First-principles data

At the r²SCAN level, monoclinic Pb5 S4 Se1 [C2/m, monoclinic] (+3% biaxial (001) strain at constant perpendicular cell length) shows a mean nearest-neighbor separation of 3.006 Å, a smallest first-neighbour distance of sulfur of 2.986 Å and a longest S–neighbour distance in the first coordination sphere of 3.106 Å. At the MACE-MPA-0 (machine-learned potential) level, Zn3Au3GaSb [R3m] shows a c11 of 62.64 GPa, a c12 of 102.9 GPa, a c13 of 58.19 GPa, a c33 of 77.81 GPa and a c44 of -2.52 GPa. At the MACE-MPA-0 (machine-learned potential) level, hexagonal Ba1 O3 Re1 [P6_3mc, hexagonal] (remark: doubtful: it relaxed to a cell whose proportions differ from the given one's by over 8%) shows a wavenumber of the lowest-lying optical phonon at the Brillouin zone centre (negative if imaginary) of -41.88 cm⁻¹. At the PET-OMat-S (machine-learned potential) level, gamma-calcium orthosilicate [Pnma, orthorhombic] (biaxially strained by -1% in the (100) plane) shows an elastic strain energy of 1.377 meV atom⁻¹ and an average in-plane stress (tensile positive) of -1.609 GPa. According to r2SCAN+D3(BJ), tetragonal mercuric silicofluoride [P4/mmm, tetragonal] has a heat of formation of -2.21 eV/atom. According to PBE, orthorhombic Ni4 Si1 Tb1 [Cmmm, orthorhombic] (+1% biaxial (001) strain at constant perpendicular cell length) has a mean nearest-neighbor separation of 2.465 Å, a smallest first-neighbour distance of silicon of 2.368 Å and a longest Si–neighbour distance in the first coordination sphere of 2.430 Å. According to PBE, tetragonal Ba1 O6 Sc1 Sr1 Ta1 [P4_2/mmc, tetragonal] (remark: doubtful) has a harmonic mean of the directional hole effective masses of 1.281 m₀. According to PBEsol, BaNiSe2 [R-3m] (+1% biaxial strain in the (0001) plane) has a volume of 23.7 Å^3/atom. According to LDA, hexagonal InGaO3 [P63/mmc] (+3% uniaxial strain along [0001]) has a m_e* of 0.19 m₀. At the revPBE level, cubic zirconium(IV) oxide [Fm-3m, cubic] (at the lattice parameters of CeO2) shows a computed minimum direct band gap of 3.161 eV. In experiments on unstrained ZrO2 (monoclinic, P21/c), the smallest direct gap is 5.3 eV (electron energy loss spectroscopy). At the r2SCAN+rVV10 level, orthorhombic dipalladium silicide [Pnma, orthorhombic] (remark: doubtful: it includes the strain energy of another functional's geometry) shows a heat of formation of -0.69 eV/atom. When Pd2Si (P-62m) is measured, the formation enthalpy is -240 kJ/mol (298 K). At the PBE level, rhombohedral Co1 Ru1 Si2 V2 [R-3m, rhombohedral] (biaxially strained by -1% in the (0001) plane) shows a near-Fermi-level density of states (DOS, window half-width ≈ 0.2 eV) of 0.915 states/eV per atom. At the PBEsol level, TlLiI2 [P4/mmm] shows a volumetric mass density of 6.116 g/cm³, a mean nearest-neighbor separation of 3.406 Å, a cell length a of 3.950 Å, a c-axis length of 8.095 Å and an average of the 8 shortest interatomic distances from the Li site of 3.361 Å. According to r²SCAN, orthorhombic Al1 Ta1 [Cmmm, orthorhombic] has a volume of 16.6 Å^3/atom. According to rigid-ion Morse (force field), tetragonal Ge1 O4 Si1 [I4_1md, tetragonal] (uniaxial [001] strain of +2%) has a volume of 8.9 Å^3/atom. According to r²SCAN, orthorhombic Al2 Ga1 N4 Y1 [Pmmm, orthorhombic] (at the lattice parameters of YScAl2N4) has a computed minimum direct band gap of 2.111 eV. At the HSE06@PBE level, CdSnO2 [P4mm] (on the lattice of MgSnO2) shows a computed band gap of 1.01 eV. According to LDA, tetragonal La1 Mn1 Ru1 Si2 [I-4m2, tetragonal] (uniaxial [100] strain of -1.5%) has a computed band gap of 0.00 eV. At the PBE level, orthorhombic Ag2 Ba1 Te4 Zr1 [Cmm2, orthorhombic] (+3% strain along [100], no Poisson relaxation) shows a computed minimum direct band gap of 1.463 eV. At the PBEsol level, Ge9Si [I-4m2] (-1.2% biaxial strain in the (001) plane) shows a volume of 22.1 Å^3/atom. At the PBE level, awaruite (Ni3Fe) (biaxially strained by -1.5% in the (001) plane) shows a net magnetization of 1.18 μB per atom. In the lab, unstrained Fe0.25Ni0.75 (Pm-3m) shows a saturation moment per atom of 1.22 μB (single crystal, 300 K, atomically ordered, volume magnetization). According to WC, cubic K2 O3 Sn2 [I2_13, cubic] (biaxially strained by -0.8% in the (111) plane) has a harmonic mean of the directional hole effective masses of 0.175 m₀, an elastic strain energy of 0.542 meV atom⁻¹ and an average in-plane stress (tensile positive) of -0.528 GPa. At the TPSS level, SnGe2O6 [C2] (+2.4% biaxial strain in the (001) plane, other dimensions held) shows an elastic strain energy of 2.146 meV atom⁻¹ and an average in-plane stress (tensile positive) of 1.162 GPa. At the PBE+U level, EuFe12Co [Fm-3c] shows a net magnetization of 1.74 μB per atom.